DFT results

Formula & Symmetry & Case & measured & Functional & Theoretical band gap [eV] \\
\hline
Mo2SeTe3 & P3m1 & +1.5% biaxial strain in the (0001) plane & - & SCAN & 0.51 \\
PbGe3Si2N8 & Pm & -3.6% uniaxial strain along [010], other dimensions held & - & PBE0@PBE & 2.96 \\
CsPbCl₂Br perovskite & P4/mmm, tetragonal & ε_[100] = -3%, uniaxial & unstrained CsPbCl2Br (alloy, Pnma): band gap 2.88 eV & GW (G₀W₀@PBE) & 2.48 \\
LaPb2TaO6 & C2/m & +1.2% biaxial strain in the (001) plane & - & LAK & 2.43 \\
In₃SbPAs & P3m1, trigonal & - & - & HSE06 & 0.00 \\
Pd₃Ag₃Sn₂ & R3̄m, rhombohedral & - & - & PBEsol & 0.00 \\
MgLa₆Al & P4/mmm, tetragonal & ε_[001] = +1%, uniaxial & - & PBEsol & 0.00 \\
Hf₂ZrSiO₈ & Amm2, orthorhombic & - & - & PBEsol & 3.42 \\
LiNbO3-type MgSiO₃ & - & ε_[0001] = -3%, uniaxial & unstrained MgSiO3 (enstatite, Pbca): band gap 8.8 eV (300 K, normal-incidence specular reflectance) & r2SCAN & 6.05 \\
CsMgF₃ & Pm3̄m, cubic & - & - & HSE06@PBE & 8.80 \\
BaPbTi₂O₆ & P4/mmm, tetragonal & in the BaPbSn₂O₆ lattice & - & HSE03 & 2.77 \\
TiWO₅ & Pmc2₁, orthorhombic & - & - & TPSS & 0.89 \\
WMoSe₂Te₂ & P6̄m2, hexagonal & ε_[112̄0] = +1%, uniaxial & - & HSE06@PBE & 1.21 \\
Si₃As₄ & P31c, trigonal & - & - & HSE03 & 0.57 \\
ScInN₂ & P4/mmm, tetragonal & ε_[110] = -1%, uniaxial & - & GW (G₀W₀@PBE) & 0.97 \\
Cu₂BC₂ & I4/mmm, tetragonal & in the Li₂BC₂ lattice & - & PBE & 0.00 \\